DFT results

MgPbO2 (P4mm) by HSE06@PBE => calculated band gap 2.7 eV
Cu2HfP2 (copper hafnium phosphide) (#164) by SevenNet-l3i5 (machine-learned potential) => energy of formation -0.6 eV per atom
w-BN(10-10) slab, film thickness 13.3 Å by RPBE => calculated band gap 3.9 eV [measured: bulk BN (hexagonal, P63/mmc): band gap 5.9 eV (direct)]
CdCl2 (cadmium chloride) (#166), isolated sheet, 4-layer slab by HSE06@PBE => ionization potential 8.9 eV
MgCo6Ge6 (magnesium cobalt germanide) (#191) by GGA-PBEsol => volume 13 Å³ per atom [measured: volume 13.27 Å³/atom (diffraction)]
In3Al2AsSb4 (#8) by r²SCAN0 => calculated widest gap near the Fermi level 1.770 eV, calculated gap between filled and empty levels 1.770 eV
Y2ScAlO6 (yttrium scandium aluminum oxide), film, in (11-20) orientation,, thickness ≈ 8 Å, S substituted for the outermost O by optB88-vdW => electron affinity 4.5 eV
MoSeTe, sheet by rSCAN (remark: doubtful) => electron affinity 3.7 eV